{"formula": "ordered CdTe0.75Se0.25", "sg": "P-43m", "case": "+5.4% shear strain between [001] and [110]", "xc": "mBJ", "calculated E_g (direct) [eV]": 1.565}
{"formula": "C3Ge3Pb2Si4", "sg": "P3m1", "case": "at 0.5 GPa", "xc": "rev-vdW-DF2", "ΔV/V_0 [%]": -0.717}
{"formula": "O2Si", "sg": "C2", "experiment": "O2Si (P42/mnm): optical gap = 8.75 eV (single crystal, 290 K, optical absorption threshold)", "xc": "PBEsol", "calculated E_g (direct) [eV]": 5.691}
{"formula": "GaIn3O6", "sg": "R3", "xc": "HSE06@PBE", "calculated E_g (direct) [eV]": 2.973}
{"formula": "ordered W0.25Mo0.75N", "sg": "P-6m2", "case": "+3% uniaxial strain along [1-100]", "xc": "SevenNet-0 (machine-learned potential)", "volume per atom [Å³ per atom]": 10}
{"formula": "B1 FNa", "experiment": "Poisson's ratio = 0.24, longitudinal speed of sound = 5.663 km/s (NaCl structure, polycrystal, derived from elastic constants and density, VRH average), transverse speed of sound = 3.323 km/s (NaCl structure, polycrystal, derived from elastic constants and density, VRH average), Debye temperature = 492 K (from elastic constants at 4.2 K)", "xc": "LDA", "Poisson's ratio (Voigt–Reuss–Hill average)": 0.252, "polycrystalline longitudinal sound velocity [km s⁻¹]": 6.062, "polycrystalline transverse sound velocity [km s⁻¹]": 3.492, "θ_D^el [K]": 511.4}
{"formula": "CrN2W", "sg": "P-3m1", "xc": "PBEsol", "remark": "doubtful", "ΔH_f [eV per atom]": -0.6}
{"formula": "Heusler GeNi2Zn", "xc": "r²SCAN", "density of states within about 0.2 eV of the Fermi energy [states/eV per atom]": 0.452, "avg. Fermi velocity v_F [10⁵ m/s]": 6.742, "VRH shear modulus G [GPa]": 41.17, "Hill-averaged Young's modulus [GPa]": 114.6, "C11 [GPa]": 193.2, "C12 [GPa]": 167.3}
{"formula": "HfZrGe2Si2", "sg": "C2", "case": "on the lattice of HfTiGe2Si2", "xc": "rSCAN", "density of states within about 0.2 eV of the Fermi energy [states/eV per atom]": 0.286}
{"formula": "Li3NbNi4O8", "sg": "C2/m", "xc": "r²SCAN", "net spin moment [μ_B/atom]": 0.0}
{"formula": "wolframite-type NbO4Sc", "xc": "r²SCAN", "VRH shear modulus G [GPa]": 69.35, "Hill-averaged Young's modulus [GPa]": 184.4, "Poisson's ratio (Voigt–Reuss–Hill average)": 0.330, "polycrystalline longitudinal sound velocity [km s⁻¹]": 7.542, "polycrystalline transverse sound velocity [km s⁻¹]": 3.801}
{"formula": "PtAgAu2", "sg": "P2/m", "xc": "revPBE", "density of states within about 0.4 eV of the Fermi energy [states/eV per atom]": 0.379}
{"formula": "Al5N6Sc", "sg": "P3m1", "xc": "PBEsol", "m_h* (harmonic average over directions) [m_e]": 1.393, "VRH shear modulus G [GPa]": 87.49, "Hill-averaged Young's modulus [GPa]": 227.3, "C11 [GPa]": 337.6, "C12 [GPa]": 125.4}
{"formula": "AlCV2 MAX phase", "sg": "P63/mmc", "case": "+2.4% uniaxial strain along [11-20], other dimensions held", "xc": "r²SCAN", "mean NN distance [angstrom]": 2.193, "shortest center-to-vertex distance in the Al coordination polyhedron [angstrom]": 2.742, "longest Al–X distance (X = first-shell neighbor) [angstrom]": 2.955}
{"formula": "Mn2NiO6Sn", "sg": "R3", "case": "+3% biaxial strain in the (0001) plane, other dimensions held", "xc": "HSE03", "net spin moment [μ_B/atom]": 0.6}
{"formula": "AsCrPr2Sb", "sg": "P63/mmc", "xc": "PBE", "ΔH_f [eV per atom]": -0.8}
{"formula": "YScSi2O7", "sg": "C2/c", "case": "C2 order with 33% unlike pairs", "xc": "HSE03", "remark": "doubtful: it includes the strain energy of another functional's geometry", "total energy with respect to the C2 configuration with 100% unlike-atom pairs [meV per atom]": 17.96}
{"formula": "ordered In0.25Ga0.75Se0.75S0.25", "sg": "P3m1", "case": "-2.4% biaxial strain in the (0001) plane", "xc": "PBE+D3(BJ)", "cell length a [angstrom]": 3.703, "unit-cell edge length c [angstrom]": 16.24, "theoretical density [g/cm³]": 5.108, "mean NN distance [angstrom]": 2.463, "shortest center-to-vertex distance in the Ga coordination polyhedron [angstrom]": 2.440, "longest Ga–X distance (X = first-shell neighbor) [angstrom]": 2.619}
{"formula": "ordered Mg0.5Zn0.5", "sg": "P-6m2", "xc": "LDA", "density of states within about 0.2 eV of the Fermi energy [states/eV per atom]": 0.326, "avg. Fermi velocity v_F [10⁵ m/s]": 11.15}
{"formula": "GeSSe", "case": "2D sheet", "xc": "PBE", "remark": "doubtful", "VBM depth below vacuum [eV]": 5.7}
{"formula": "AgCo", "sg": "R-3m", "xc": "MACE-MPA-0 (machine-learned potential)", "volume per atom [Å³ per atom]": 15}
{"formula": "TiS2", "sg": "P-3m1", "case": "+1.2% biaxial strain in the (0001) plane", "xc": "PBE+D3(BJ)", "avg. Fermi velocity v_F [10⁵ m/s]": 3.075, "total energy per atom referenced to zero strain [meV per atom]": 2.302, "average in-plane stress (tensile positive) [GPa]": 1.945}
{"formula": "Nb2Se5", "sg": "I4/mmm", "xc": "SevenNet-0 (machine-learned potential)", "volume per atom [Å³ per atom]": 41}
{"formula": "L12 Fe3Pt", "case": "+2% biaxial strain in the (001) plane, other dimensions held", "xc": "PBE", "lowest Γ-point phonon frequency excluding acoustic modes (imaginary reported as negative) [cm-1]": 111.9}
{"formula": "CoFePt2", "sg": "Cmmm", "xc": "PBEsol", "density of states within about 0.2 eV of the Fermi energy [states/eV per atom]": 0.903, "avg. Fermi velocity v_F [10⁵ m/s]": 3.302, "spin polarization near the Fermi level [%]": -59.10, "maximum local spin moment [μB]": 3.087}
{"formula": "BaGaGeH", "sg": "P3m1", "xc": "PBE", "volume per atom [Å³ per atom]": 22}
{"formula": "HfNbO8Ti2", "sg": "Cmm2", "case": "at 5 GPa", "xc": "PBEsol", "net spin moment [μ_B/atom]": 0.1}
{"formula": "NiPdRu", "sg": "Fmm2", "xc": "PBE", "ΔH_f [eV per atom]": 0.3}
{"formula": "RuNi", "sg": "R-3m", "case": "+1.5% biaxial strain in the (0001) plane", "xc": "PBE", "calculated E_g [eV]": 0.0}
{"formula": "Ni8SiGe7", "sg": "Pm", "xc": "PBEsol", "cell length a [angstrom]": 5.319, "length of lattice vector b [angstrom]": 3.415, "unit-cell edge length c [angstrom]": 11.42, "theoretical density [g/cm³]": 8.052, "mean NN distance [angstrom]": 2.318, "∠(a, c) of the conventional cell [degrees]": 90.04}
{"formula": "CuTa", "sg": "P4/mmm", "xc": "PBEsol", "θ_D^el [K]": 289.9}
{"formula": "Ge6Nb5Ti5", "sg": "Amm2", "case": "+1.2% uniaxial strain along [100]", "xc": "CHGNet 0.3.0 (machine-learned potential)", "total energy per atom referenced to zero strain [meV per atom]": 0.889, "uniaxial stress (tension positive) [GPa]": 1.488}